Calculated properties

Within r2SCAN+rVV10, AgPb4Te4I (I4/m) is found to have a volume per atom of 33.1 A^3/atom.
BrIPd (#14) was studied in r2SCAN+rVV10, where its volume per atom equals 28.8 A^3/atom.
Bi2KSc3Te2 (#166) was studied in GGA-PBEsol, where its volume per atom equals 28.7 A^3/atom.
BGaO4Sn (#60) was studied in r2SCAN+rVV10, where its volume per atom equals 11.6 A^3/atom.
Ca2Ir3Al9 (Cmcm) was studied in r²SCAN, where its volume per atom equals 16.8 A^3/atom. When it is measured, the volume is 16.87 Å³/atom (293 K, diffraction).
Within r2SCAN+rVV10, KZnBi (P63/mmc) is found to have a volume per atom of 32.6 A^3/atom.
Within r2SCAN+rVV10, F6In2Si (#225) is found to have a volume per atom of 16.1 A^3/atom.
HgNa2O2 (#139) was studied in HSE, where its volume per atom equals 15.6 A^3/atom. In experiments on it, the volume is 15.58 Å³/atom (diffraction).
Within r²SCAN, BaMgO5Tb2 (#71) is found to have a volume per atom of 13.9 A^3/atom.
Within r2SCAN+rVV10, ZnICl (P31) is found to have a volume per atom of 31.1 A^3/atom.
Within r²SCAN, Sr3Ca2Au2O8 (Fmmm) is found to have a volume per atom of 14.3 A^3/atom.
Within r²SCAN, Sr(HF2)2 (P4/mmm) is found to have a volume per atom of 12.7 A^3/atom.
O4SbV (#33) was studied in r2SCAN+rVV10, where its volume per atom equals 12.2 A^3/atom.
Within rev-vdW-DF2, RuBi4I2 (I4/m) is found to have a volume per atom of 34.4 A^3/atom.
Within r2SCAN+rVV10, Cl4Li2Zn (#121) is found to have a volume per atom of 22.3 A^3/atom. Experiment gives Cl4Li2Zn (Fd-3m) a volume of 19.77 Å³/atom (diffraction).
Within r2SCAN+rVV10, In4Sn (#11) is found to have a volume per atom of 26.6 A^3/atom.
Within r2SCAN+rVV10, AlBr2GeI4 (#121) is found to have a volume per atom of 58.7 A^3/atom.
Ba2CoO6W (#225) was studied in r2SCAN+U, where its volume per atom equals 13.4 A^3/atom. Measurements on it find a volume of 13.30 Å³/atom (diffraction).
PtTl4 (#229) was studied in GGA-PBEsol, where its volume per atom equals 28.0 A^3/atom.
GeLi2 (#63) was studied in r²SCAN, where its volume per atom equals 15.2 A^3/atom.
Na2SrSnS4 (Fmm2) was studied in r²SCAN, where its volume per atom equals 24.0 A^3/atom. In the lab, Na2SrSnS4 (R3c) shows a volume of 24.32 Å³/atom (296 K, diffraction).
CsBrF4 (Immm) was studied in r2SCAN+rVV10, where its volume per atom equals 18.8 A^3/atom.
Within r²SCAN, MnPRu (#189) is found to have a volume per atom of 13.3 A^3/atom.
alpha-quartz-type BeF2 was studied in r2SCAN+rVV10, where its volume per atom equals 10.4 A^3/atom. Experiment gives BeF2 (P3121) a volume of 11.21 Å³/atom (100 K, diffraction).
Cs2Hf(BO3)2 (R-3m) was studied in r2SCAN+rVV10, where its volume per atom equals 15.2 A^3/atom.
Within r²SCAN, Na2PdSe2 (Cmc21) is found to have a volume per atom of 22.5 A^3/atom.
CaYCuAs2 (P63mc) was studied in r²SCAN, where its volume per atom equals 21.9 A^3/atom.
Within HSE06+D3, BaH2Si4 (#164) is found to have a volume per atom of 18.9 A^3/atom.
rhombohedral F3Fe (#167) was studied in r2SCAN+U, where its volume per atom equals 12.8 A^3/atom. Measurements on it find a volume of 12.98 Å³/atom (diffraction).
Pd5Zr (#65) was studied in r²SCAN, where its volume per atom equals 15.7 A^3/atom.
B6Na (#221) was studied in r²SCAN, where its volume per atom equals 10.2 A^3/atom.
In8Sc (#139) was studied in r²SCAN, where its volume per atom equals 24.8 A^3/atom.